## Y12Co6Ge [Im-3], nickel dissolved at low concentration
DFT (r2SCAN) results
Co-site substitutional solution enthalpy of Ni: -0.81 eV
heat of solution of nickel on the cobalt sublattice at the solubility limit: 0.01 eV
relaxation volume of Ni on the Co site: -0.1 Å³

## LiAsO3 [R3c], (11-26) surface
DFT (r2SCAN) results
surface energy per unit area: 0.7 J/m^2

## Nb4CoSi [P4/mcc], (102) surface, spin-paired calculation
DFT-PBEsol results
surface energy per unit area: 2.8 J/m^2

## Ag3ZrTe4 [P-43m], (100) surface
DFT (r2SCAN) results
WF: 5.1 eV

## brannerite-type MnV2O6 [C2/m]
r²SCAN+U+rVV10 results
crystal density: 4.22 g/cc
formation energy ΔEcp relative to the most competing phases: -30 meV atom⁻¹

## Na2Sn2S3 [C2/m]
r²SCAN+rVV10 results
heat of formation: -0.8 eV atom⁻¹

## Sr3InP3 [Pnma], (001) surface
DFT (r2SCAN) results
surface energy per unit area: 0.6 J/m^2

## paraelectric LiTaO3
r²SCAN+U results
elastic shear modulus: 112 GPa
E: 273 GPa
expt.: LiTaO3 (R3c): Young's modulus 200 GPa (approximate value); LiTaO3 (trigonal, R3c): shear modulus 92.02 GPa (298 K, Hill average of measured adiabatic single-crystal elastic constants)

## CaBe2P2 [P-3m1]
r²SCAN's bands and phonons, by Fröhlich's formula results
Fröhlich polaron coupling constant for the carrier type with stronger coupling, using phonons from r2SCAN: 0.7

## K2HgSnTe4 [I-42m]
DFT (r2SCAN) results
atomic volume: 35 Å³/atom

## YMoO3 [Pnma]
r²SCAN+U results
stabilisation energy of spiral magnetic order with respect to the lowest-energy collinear order: 0.0 meV per magnetic atom
relative reduction in the energy cost of a spin twist due to competing magnetic couplings: 10 %
spin-spiral turn angle between the closest neighbors that turn, measured from collinear alignment: 0.00 °
twist rate of the spin spiral: 0 ° per nm

## Mn2CrSbO6 [R3]
r²SCAN+U results
maximum magnetic moment on an individual atom: 4.17 Bohr magnetons
saturation magnetisation μ_0M_s: 0.00 T
energetic preference for ferromagnetism over the lowest-lying alternative ordering: -31 meV per magnetic atom
expt.: Mn2CrSbO6 (P21/c): ordered moment 4.8 μB (for Mn, 2 K, neutron powder diffraction)

## Fe2O3 [Ia-3]
r²SCAN+U results
elastic shear modulus: 83 GPa
E: 219 GPa
expt.: Fe2O3 (hematite, R-3c): Young's modulus 200 GPa (approximate); Fe2O3 (trigonal, R-3c): shear modulus 93 GPa (293 K, polycrystal average from single-crystal data)

## La8CoNi2 [C2/m]
DFT (r2SCAN) results
theoretical band gap: 0.0 eV

## hexagonal K3Sb
hybrid DFT (HSE06) results
theoretical smallest direct band-gap energy Eg,dir: 0.94 eV
expt.: band gap 1.1 eV (hexagonal, n-type photocathode)

## Er2Ni2Al [Immm]
DFT (r2SCAN) results
remark: 4f moments left out
magnetization M: 0.0 μB per atom

## Sc2CoGe2 [C2/m]
DFT (r2SCAN) results
bulk modulus B0: 111 GPa

## double perovskite Ba2MgWO6 [Fm-3m]
AFQMC on cohesion (with the RPA's size correction) results
AFQMC atomization energy per atom: 6.084 eV atom⁻¹
correlation fraction of the cohesive energy (E_coh^corr/E_coh): 41 %

## ZnSiAsP [I212121]
hybrid DFT (HSE06) results
theoretical band gap: 1.8 eV

## Ca2Ir2Si [C2/c], compare: elements
RPBE results
V0 (RPBE): 21.09 Å³/atom
energy of formation E_f at the RPBE level: -0.700 eV atom⁻¹
expt.: volume 20.21 Å³/atom (diffraction)

## Fe2Ni7 [P-31m]
DFT (r2SCAN) results
crystal density: 8.91 g/cc
formation energy ΔEcp relative to the most competing phases: 79 meV atom⁻¹
cohesive energy of the solid: 4.69 eV atom⁻¹
density of states at the Fermi energy: 0.78 per eV per atom

## Cs3Li2Cl5 [Imm2]
r²SCAN+rVV10 results
atomic volume: 28 Å³/atom

## NdZnAsO [P4/nmm], (102) surface
DFT (r2SCAN) results
remark: 4f levels left out
ionization energy: 3.9 eV

## Fe5B6 [Cmmm]
DFT (r2SCAN) results
elastic shear modulus: 163 GPa
E: 399 GPa